compound  space group  system  method  remark  result  expt.
molybdenum telluride MoTe$_2$  -  2D sheet  PBE  -  computed largest eigenvalue gap in the neighborhood of the Fermi level 1.083 eV; computed energy gap between occupied and unoccupied states 1.083 eV  -
B2 NiAl  Pm-3m  Zn substituting for Ni, 1 in 16  PBEsol  doubtful: it includes the strain energy of another functional's geometry  substitution energy 1.53 eV  -
Ba-Pb compound BaPb$_3$  R-3m  (0001) facet, 14.3 Å thick layer  r2SCAN  -  work function 3.14 eV  -
Rh-Au-Pb compound RhAuPb$_4$  I422  (100) facet, 10.4 Å thick layer  PBEsol  -  work function 3.88 eV  -
HgZn$_3$TeSe$_3$  Cm  -  PBEsol  -  formation energy -0.46 eV per atom  -
Ag-Cu-Sn compound Ag$_2$CuSn  Pmm2  gold substitutional on copper, dopant: Au, 12.5%  PBEsol  -  density of states within about 0.4 eV of the Fermi energy 0.262 states/eV per atom  -
anatase-type SnO$_2$(001) slab  -  5.2 Å thick layer  rigid-ion Morse (force field)  -  specific surface energy 1.45 J m⁻²  -
gamma-InSe  -  2D sheet, 1L nanosheet  vdW-DF-cx  -  electron affinity 4.31 eV  InSe (layered, R3m): electron affinity 4.45 eV (few layers)
WC-type MoN(11-20) slab  -  4.3 Å thick layer  PBE  -  average nearest-neighbor distance 2.091 Å; distance between the top and bottom atomic planes of the slab 2.721 Å; shortest interatomic distance 2.063 Å  -
Ru$_2$GeSi  P2$_1$  -  PBEsol  -  unit cell dimension a 4.757 Å; b-axis lattice constant 4.764 Å; lattice parameter c 4.771 Å; mass density 9.303 g/cm3; average nearest-neighbor distance 2.416 Å; lattice angle β of the conventional cell 90.89 degrees  -
LuNaSSe  I41md  (110) surface, 11.9 Å film  vdW-DF-cx  -  electron affinity 2.72 eV  -
In$_3$GaSe$_3$S  P3m1  silicon substitutional on gallium, substituted fraction x = 1/4  PET-OMat-S+D3(BJ) (machine-learned potential)  -  substitution energy 1.28 eV  -